| Formula | Space group | System | Theory | Remark | Result | lab value |
|---|---|---|---|---|---|---|
| K2CdSnS4 | I-42m | at 4.5 GPa | r2SCAN | - | theoretical minimum direct energy gap 2.861 eV | - |
| triclinic ordered CdS0.2Te0.2Se0.6 | P1, #1 | - | r2SCAN | - | mean atomic volume 29.3 Å³/atom | - |
| tetragonal AgCu2Br4 | I-4, #82 | - | GFN1-xTB (tight binding) | without LO-TO splitting | ω_max(Γ) 201 1/cm | - |
| orthorhombic ordered Sc0.5Al0.5N | Pmc21, #26 | - | LDA | - | mean atomic volume 11.3 Å³/atom | - |
| hexagonal Be3N2 | - | - | GLLB-SC | - | theoretical VBM–CBM gap 5.81 eV | Be3N2 (Ia-3): band gap = 3.8 eV (film, ellipsometry) |
| monoclinic ordered Mg0.75Cd0.25S0.25Se0.25Te0.5 | Cm, #8 | - | HSE06 | - | mean atomic volume 29.3 Å³/atom | - |
| Ti3NbAl4 | C2 | - | PBEsol | doubtful | electrical resistivity at 300 K 133.9 micro-ohm cm | - |
| monoclinic Li5GaO4 | P2/m, #10 | - | r2SCAN | - | E_form -2.08 eV per atom | - |
| Zr3NbN4 | I4/mmm | - | r2SCAN | - | E_form -1.73 eV per atom | - |
| orthorhombic InGa2Al3As6 | Pmm2, #25 | - | PBEsol | - | E_form -0.34 eV per atom | - |
| bismuthinite (Bi2S3) | - | - | r2SCAN+D4 | doubtful: it includes the strain energy of another functional's geometry | E_form -0.51 eV per atom | formation enthalpy = -141.8 kJ/mol, or -0.29401 eV/atom (bismuthinite, 298 K) |
| LiNbO3-type ZnTiO3 | R3c, #161 | - | PET-OMAD-S+D3(BJ) (machine-learned potential) | - | mean atomic volume 10.0 Å³/atom | - |
| rhombohedral ordered Cd0.4Zn0.6S0.2Se0.8 | R3m, #160 | - | HSE06 | - | theoretical minimum direct energy gap 1.840 eV | - |
| Si2C3 | I-4m2 | - | GFN1-xTB (tight binding) | - | theoretical minimum direct energy gap 2.337 eV | - |
| tetragonal RuRh2Pt | I4/mmm, #139 | - | PBEsol | - | bulk modulus 309 GPa | - |
| LaAgAs | P-6m2 | - | HSE06 | doubtful: it includes the strain energy of another functional's geometry | E_form -0.93 eV per atom | - |
| monoclinic CdBiS2Br | C2/m, #12 | - | rMS-RPBEl | - | mean atomic volume 26.9 Å³/atom | volume = 24.94 Å³/atom (293 K, diffraction) |
| AuSnAs | R3m | - | PBEsol | - | mean atomic volume 28.9 Å³/atom | - |
| InGa3Sb4 | R3m | - | LDA | - | mean atomic volume 29.3 Å³/atom | - |
| PtGaSi | F-43m | - | HSE06 | doubtful: it includes the strain energy of another functional's geometry | E_form -0.61 eV per atom | - |
| rhombohedral Sr2BN2Cl | R-3m, #166 | - | PBEsol | doubtful: two programs disagree under PBEsol | average lattice thermal conductivity at 300 K 4.931 W/mK; in-plane (⊥ c) lattice thermal conductivity at 300 K 5.913 W/mK; c-axis κ_lat at 300 K 2.966 W/mK; average lattice thermal conductivity of the isotopically pure crystal at 300 K 5.003 W/mK | - |
| rhombohedral Sr3Ca3GeS8 | R-3m, #166 | - | PBEsol | - | electron band mass 0.33 m0 | - |
| monoclinic Cu2CdSnSeTe3 | Cm, #8 | uniaxially strained by -3% along [010] | PBEsol | - | wavenumber of the lowest-lying optical phonon at the Brillouin zone centre (negative if imaginary) 41.44 1/cm | - |
| tetragonal HfV5W2 | I4/mmm, #139 | - | HISS | - | mean atomic volume 14.7 Å³/atom | - |
| rhombohedral RbBiSTe | R3m, #160 | cell parameters taken from CsBiSTe | DD-PBE0 | - | theoretical minimum direct energy gap 1.977 eV | - |
| Ni5Sn | Cmmm | - | PBEsol | - | electronic density of states near the Fermi level (within about 0.4 eV) 1.452 states/eV per atom | - |
| In4BiSb3 | I4mm | - | PBEsol | doubtful: it relaxed to a cell whose proportions differ from the given one's by over 8% | electronic density of states near the Fermi level (within about 0.2 eV) 0.286 states/eV per atom | - |
| Mo6RuAlC4 | P-6m2 | - | r2SCAN | - | E_form -0.01 eV per atom | - |
| trigonal Si5C | P3m1, #156 | at 4 gigapascals | HSEsol | - | wavenumber of the lowest-lying optical phonon at the Brillouin zone centre (negative if imaginary) 98.45 1/cm | - |
| tetragonal HfZr4TiN6 | P4mm, #99 | - | HSE06 | - | electronic density of states near the Fermi level (within about 0.4 eV) 0.298 states/eV per atom | - |
| monoclinic AgAu2O2 | C2/m, #12 | - | r2SCAN | - | theoretical VBM–CBM gap 0.00 eV | - |
| tetragonal Nb3Ru4Cu | I4/mmm, #139 | - | SevenNet-l3i5 (machine-learned potential) | - | E_form -0.20 eV per atom | - |